DFT results

## Ti3VC4 in No. 65
r2SCAN results
ZPE-induced relative change in equilibrium volume: 0.78 % of volume
volume V at T = 300 K: 9.89 Å³ per atom
mass density at 300 K: 5.09 g cm⁻³
static bulk modulus: 276 GPa
bulk modulus B at 0 K: 269 GPa
bulk modulus B at 300 K: 267 GPa

## rock-salt ScS in Fm-3m
r2SCAN results
ZPE-induced relative change in equilibrium volume: 0.68 % of volume
volume V at T = 300 K: 17.92 Å³ per atom
mass density at 300 K: 3.57 g cm⁻³
static bulk modulus: 106 GPa
bulk modulus B at 0 K: 103 GPa
bulk modulus B at 300 K: 101 GPa
lab value: volume 17.23 Å³/atom (diffraction), density 3.66 g/cm³ (x-ray)

## Mn3C in Pnma
r2SCAN results
ZPE-induced relative change in equilibrium volume: 0.82 % of volume
volume V at T = 300 K: 10.88 Å³ per atom
mass density at 300 K: 6.74 g cm⁻³
static bulk modulus: 110 GPa
bulk modulus B at 0 K: 108 GPa
bulk modulus B at 300 K: 106 GPa
lab value: density 7.53 g/cm³ (X-ray)

## D019 Ti3Al
r2SCAN results
ZPE-induced relative change in equilibrium volume: 0.46 % of volume
volume V at T = 300 K: 16.71 Å³ per atom
mass density at 300 K: 4.24 g cm⁻³
static bulk modulus: 121 GPa
bulk modulus B at 0 K: 119 GPa
bulk modulus B at 300 K: 117 GPa
lab value: volume 16.72 Å³/atom (300 K, diffraction), density 4.2 g/cm³, bulk modulus 113 GPa

## ordered Hf0.5Ti0.5N in No. 123
r2SCAN results
ZPE-induced relative change in equilibrium volume: 0.63 % of volume
volume V at T = 300 K: 10.78 Å³ per atom
mass density at 300 K: 9.80 g cm⁻³
static bulk modulus: 281 GPa
bulk modulus B at 0 K: 275 GPa
bulk modulus B at 300 K: 271 GPa

## LaFe2P2 in No. 139
r2SCAN results
ZPE-induced relative change in equilibrium volume: 0.54 % of volume
volume V at T = 300 K: 17.11 Å³ per atom
mass density at 300 K: 6.07 g cm⁻³
static bulk modulus: 93 GPa
bulk modulus B at 0 K: 91 GPa
bulk modulus B at 300 K: 89 GPa

## CaRhIn in No. 62
r2SCAN results
ZPE-induced relative change in equilibrium volume: 0.39 % of volume
volume V at T = 300 K: 22.07 Å³ per atom
mass density at 300 K: 6.47 g cm⁻³
static bulk modulus: 76 GPa
bulk modulus B at 0 K: 75 GPa
bulk modulus B at 300 K: 73 GPa

## TiAs in No. 194
r2SCAN results
ZPE-induced relative change in equilibrium volume: 0.49 % of volume
volume V at T = 300 K: 17.45 Å³ per atom
mass density at 300 K: 5.84 g cm⁻³
static bulk modulus: 126 GPa
bulk modulus B at 0 K: 124 GPa
bulk modulus B at 300 K: 121 GPa

## ZrGeSb in P4/nmm
r2SCAN results
ZPE-induced relative change in equilibrium volume: 0.37 % of volume
volume V at T = 300 K: 21.41 Å³ per atom
mass density at 300 K: 7.38 g cm⁻³
static bulk modulus: 104 GPa
bulk modulus B at 0 K: 103 GPa
bulk modulus B at 300 K: 100 GPa

## stannite Cu2ZnGeTe4
r2SCAN+rVV10 results
ZPE-induced relative change in equilibrium volume: 0.40 % of volume
volume V at T = 300 K: 27.02 Å³ per atom
mass density at 300 K: 5.96 g cm⁻³
static bulk modulus: 57 GPa
bulk modulus B at 0 K: 56 GPa
bulk modulus B at 300 K: 55 GPa
lab value: density 6.067 g/cm³ (stannite, 300 K, X-ray)

## bcc Fe
r2SCAN results
ZPE-induced relative change in equilibrium volume: 0.58 % of volume
volume V at T = 300 K: 11.92 Å³ per atom
mass density at 300 K: 7.78 g cm⁻³
static bulk modulus: 176 GPa
bulk modulus B at 0 K: 172 GPa
bulk modulus B at 300 K: 168 GPa
lab value: volume 11.77 Å³/atom (300 K, diffraction), density 7870 kg/m³ (at STP), bulk modulus 162 GPa (high-pressure X-ray diffraction)

## MnPt in No. 123
r2SCAN results
ZPE-induced relative change in equilibrium volume: 0.37 % of volume
volume V at T = 300 K: 14.85 Å³ per atom
mass density at 300 K: 13.98 g cm⁻³
static bulk modulus: 179 GPa
bulk modulus B at 0 K: 176 GPa
bulk modulus B at 300 K: 171 GPa
lab value: volume 13.79 Å³/atom (diffraction)